{"compound": "B2 AgCd", "method": "PBEsol+D3(BJ)", "mean atomic volume [Å³ per atom]": 17, "lab value": "volume = 18.46 Å³/atom (diffraction)"}
{"compound": "orthorhombic VOTe", "space_group": "Cmmm, #65", "method": "PET-OMat-S (machine-learned potential)", "Voigt–Reuss–Hill shear modulus [GPa]": 40.86, "E_Hill [GPa]": 106.6}
{"compound": "tetragonal K3NaCu4Mo4N8", "space_group": "I-4m2, #119", "system": "at a pressure of 4.5 GPa", "method": "PBE", "mean atomic volume [Å³ per atom]": 15}
{"compound": "CuAu-ordered silver indium selenide", "method": "PBEsol", "remark": "doubtful", "single-crystal elastic constant C44 [GPa]": 20.05, "polycrystalline Poisson's ratio ν (Hill average)": 0.388, "polycrystalline longitudinal sound velocity [km/s]": 3.544, "transverse sound velocity vt of the polycrystalline aggregate [km/s]": 1.517, "θD from elastic constants [K]": 169.7, "lab value": "AgInSe2 (chalcopyrite, I-42d): Debye temperature = 138 K (single crystal); AgInSe2 (tetragonal chalcopyrite, I-42d): longitudinal speed of sound = 3.296 km/s (ceramic, ultrasonic resonance interference), transverse speed of sound = 1.515 km/s (ceramic, ultrasonic resonance interference)"}